Simulation summary

cubic SnSrS3 [Pm-3m] (at 12 GPa) was studied in r2SCAN, where its bulk modulus B equals 117 GPa.
Within PBEsol, Si3Ge4 [C2/m] (at 4 GPa) (remark: doubtful) is found to have an electron effective mass m* of 0.26 m₀.
Within LDA+U, monoclinic H4MnO2Cl2 [C2/m] (+1.5% uniaxial strain along [001]) (remark: not the ground state) is found to have a magnetization M of 0.56 Bohr magnetons per atom.
tetragonal AuNiAg2 [P4/mmm] (at 6 GPa) was studied in PET-OMAD-S (machine-learned potential), where its volume equals 14.5 Å^3/atom.
Within optB86b-vdW, PdAu2Zn5 [I4/mmm] is found to have an electronic DOS in a window of about ±0.2 eV centered on the Fermi energy of 0.215 states/eV per atom.
Within HSE12s, tetragonal Ir6AgPt [P4/mmm] is found to have a bulk modulus B of 329 GPa.
orthorhombic Pb3CdSSe3 [Amm2] (Amm2 order) was studied in HSE06, where its median optical transition energy equals 3.385 eV.
trigonal Ru3TiCN3 [P3m1] was studied in vdW-DF3-opt1, where its electronic DOS in a window of about ±0.2 eV centered on the Fermi energy equals 0.808 states/eV per atom.
Within HISS+SOC, trigonal MoTa3N2 [P3m1] (+1.5% biaxial strain in the (0001) plane) is found to have a volume of 13.0 Å^3/atom.
trigonal Sn2Ag3Ni6Pd [P-3m1] was studied in PBEsol, where its E_f equals -0.01 eV atom⁻¹.
Within HSE06, orthorhombic SnCuNiPd [Pmmm] (+3.6% shear strain between [001] and [010]) is found to have an electronic DOS in a window of about ±0.2 eV centered on the Fermi energy of 0.314 states/eV per atom, an average Fermi velocity of 7.833 10⁵ m/s, a strain energy of 4.273 meV per atom and a stress in shear of 2.617 GPa.
rhombohedral Hg2SnMg2S5 [R3m] (at 8 GPa) was studied in r2SCAN, where its volume strain ε_V equals -8.483 %.
monoclinic TiCr2HfN2 [Pm] was studied in SevenNet-l3i5 (machine-learned potential), where its E_f equals -0.77 eV atom⁻¹.
Experimentally, SnSSe (alloy, P-3m1) has a band gap of 1.59 eV (nanostructure, diffuse reflectance). orthorhombic SnSSe [Pccm] was studied in mBJ, where its calculated E_g equals 2.26 eV.
tetragonal TlCs2Cl5 [I4mm] was studied in WC (remark: doubtful: it includes the strain energy of another functional's geometry), where its E_f equals -1.44 eV atom⁻¹.
tetragonal Na5PO4Te [P4/nmm] was studied in HSE06, where its volume equals 19.0 Å^3/atom.
monoclinic Bi5InHg2 [Cm] was studied in LDA (remark: doubtful: it relaxed to a cell whose proportions differ from the given one's by over 8%), where its electronic DOS in a window of about ±0.2 eV centered on the Fermi energy equals 0.490 states/eV per atom.
monoclinic Hg2Cs2Br2I3Cl [Pm] (-1.6% uniaxial strain along [001]) was studied in SevenNet-0 (machine-learned potential) (remark: doubtful: it relaxed to a cell whose proportions differ from the given one's by over 8%), where its strain energy equals 0.140 meV per atom and its σ_uniaxial (tensile > 0) equals -0.058 GPa.
Measurements on PbO2 (P42/mnm) find a volume of 13.88 Å³/atom (diffraction). Within HSE06, tetragonal lead dioxide (PbO2) [I4_1/amd] is found to have a volume of 15.7 Å^3/atom.
orthorhombic Pt2Zr [Immm] was studied in HSE06, where its electronic DOS in a window of about ±0.2 eV centered on the Fermi energy equals 0.408 states/eV per atom and its average Fermi velocity equals 4.874 10⁵ m/s.
Measurements on unstrained Ga4Ti2Er (I4/mmm) find a saturation moment per atom of 1.286 μB (magnetisation). Within PBEsol, tetragonal Ga4Ti2Er [I4/mmm] (+1% biaxial strain in the (001) plane) is found to have a magnetization M of 0.37 Bohr magnetons per atom.
monoclinic SnNi2Sr2Si3 [Cm] (+1.5% uniaxial strain along [100], other dimensions held) was studied in MACE-MPA-0 (machine-learned potential), where its strain energy equals 1.610 meV per atom and its σ_uniaxial (tensile > 0) equals 1.676 GPa.
Within PBEsol, SrCa3SiGe [P1] is found to have a total energy with respect to the Pm-ordered phase of -0.229 meV per atom.
Within HSE06, orthorhombic CoFeSi [Pnma] is found to have a calculated E_g of 0.00 eV.